Calculated properties

MgHg$_{2}$Se$_{2}$S (space group Cmc2$_{1}$, no. 36), Na interstitial (Na$_\text{i}$) / r2SCAN+rVV10 (remark: may include the filling of a band) / binding energy of a single interstitial Na atom 0.73 eV / voltage on addition of one Na atom 0.73 V
Tl2CdSiTe4 (space group I-42m) / r2SCAN+rVV10 / ΔE for the lowest-energy site swap of two unlike atoms 0.61 eV
PtSbTe (space group Pbca) / r2SCAN+rVV10 / crystallographic density D$_{x}$ 10.16 g/cm³ / energy relative to competing phases 78 meV/atom / cohesive energy of the solid 4.21 eV per atom / DOS(E$_{F}$) 0.53 per eV per atom
A15 Nb$_{3}$Pb / r2SCAN / atomic volume 19.2 Å³/atom [experiment: volume = 18.96 Å³/atom (diffraction)]
calcium cyanamide (CaCN$_{2}$) (space group R-3m, no. 166), (01-12)-oriented surface / r2SCAN / E$_{vac}$ − E$_{VBM}$ 4.86 eV
SrAu2Zn4 (space group Pnma), elements: metals / r2SCAN / ΔE for the lowest-energy site swap of two unlike atoms 0.09 eV
Ni$_{2}$O(PO$_{4}$) (space group I4$_{1}$/amd, no. 141), (112)-oriented surface / r2SCAN / specific surface energy 1.19 J/m^2
Be35TcO36 (space group Cm) / HSE06 / calculated band-gap energy 2.49 eV
β-indium monoselenide (space group P6$_{3}$/mmc, no. 194), Pd replacing In (Pd$_\text{In}$) / the study of a defect (r2SCAN+rVV10, against HSE06's band edges) / defect formation enthalpy at mid-gap E$_{F}$ under the growth conditions most favourable to the defect 2.16 eV
Sr$_{4}$Cu$_{2}$O$_{7}$ (space group C2/m, no. 12) / r2SCAN+U / largest atomic magnetic moment 0.34 μ_B / spontaneous magnetization 0.00 T / absolute spin polarisation at the Fermi level 0.00 % / min(E$_{non}$-FM) − E$_{FM}$ -7 meV per magnetic atom
Zr27Ti26MoC54 (space group P-1) / r2SCAN / magnetic moment 0.00 μB per atom
wurtzite silicon carbide, Ga interstitial (Ga$_\text{i}$) / a hydrogen-like model (on r2SCAN's band mass) (remark: a hydrogen-like estimate) / donor transition level below the conduction band minimum 0.05 eV
LiH2SeI (space group P21) / r2SCAN+D4 / calculated band-gap energy 4.32 eV
HfNbO4 (space group C2/m, No. 12) / r2SCAN / crystallographic density D$_{x}$ 7.63 g/cm³ / energy relative to competing phases 68 meV/atom / cohesive energy of the solid 7.26 eV per atom
alpha-sodium carbonate(10-11) surface / band alignment in G0W0 (on r2SCAN's bands) (remark: about 1.2 eV less on a face of like energy; the crystal distorts in a learned potential) / ionisation energy of the most stable surface (G₀W₀) 6.91 eV / one-shot GW electron affinity at the most stable facet -0.31 eV
PbGaO(BO$_{3}$) (space group Pnma, no. 62), (101)-oriented surface / r2SCAN / specific surface energy 0.71 J/m^2
SrTe3O8 (space group P42/m) / G0W0@r2SCAN / calculated smallest vertical QP gap minus fundamental QP gap (G₀W₀ without e–h interaction) 0.05 eV
Cs2WO4 (space group C2/m), (40-1) surface / r2SCAN+rVV10 / specific surface energy 0.29 J/m^2
CsCl-type TiRe(310) surface / r2SCAN / work function φ 3.78 eV
LuOs$_{3}$B$_{2}$ (space group P6/mmm, no. 191) / r2SCAN / shear modulus 136 GPa / elastic modulus (E) 350 GPa
YCo$_{3}$Si$_{2}$(11-21) surface (space group P6/mmm, no. 191), spin polarization neglected / r2SCAN / specific surface energy 2.17 J/m^2
C$_{6}$ON$_{4}$(30-2) surface (space group P2$_{1}$/c, no. 14) / r2SCAN+rVV10 / specific surface energy 0.16 J/m^2
Bi$_{3}$SbTe$_{6}$ (space group R-3m, no. 166) / r2SCAN+rVV10 / crystallographic density D$_{x}$ 7.29 g/cm³ / energy relative to competing phases 1 meV/atom / cohesive energy of the solid 2.78 eV per atom
Ti$_{12}$Sn$_{3}$O$_{30}$(NO$_{2}$) (space group C2, no. 5) / r2SCANh / atomic volume 10.6 Å³/atom
C15 TaV$_{2}$(311) surface (space group Fd-3m, no. 227) / r2SCAN / work function φ 4.05 eV
HfGaGe(131) surface (space group Cmcm, no. 63) / r2SCAN+rVV10 / specific surface energy 1.63 J/m^2
kotulskite (palladium monotelluride) (space group P6$_{3}$/mmc, no. 194), (10-10)-oriented surface / LDA / specific surface energy 0.67 J/m^2
KLi2As (space group Pmmn) / r2SCAN+rVV10 / bulk elastic modulus 23 GPa
Sc$_{3}$GaC$_{3}$ (space group Pmma, no. 51) / r2SCAN+rVV10 / crystallographic density D$_{x}$ 3.98 g/cm³ / energy relative to competing phases 28 meV/atom / cohesive energy of the solid 6.13 eV per atom / DOS(E$_{F}$) 0.27 per eV per atom
RaCrO$_{4}$(112) surface (space group I4$_{1}$/a, no. 88), spin polarization neglected / r2SCAN / specific surface energy 0.37 J/m^2
aluminum nitride (AlN) / HSE06 / calculated band-gap energy 5.63 eV [experiment: band gap = 6.2 eV (wurtzite, 298 K)]
ThCoC$_{2}$(102) surface (space group Amm2, no. 38), spin polarization neglected / r2SCAN / specific surface energy 1.76 J/m^2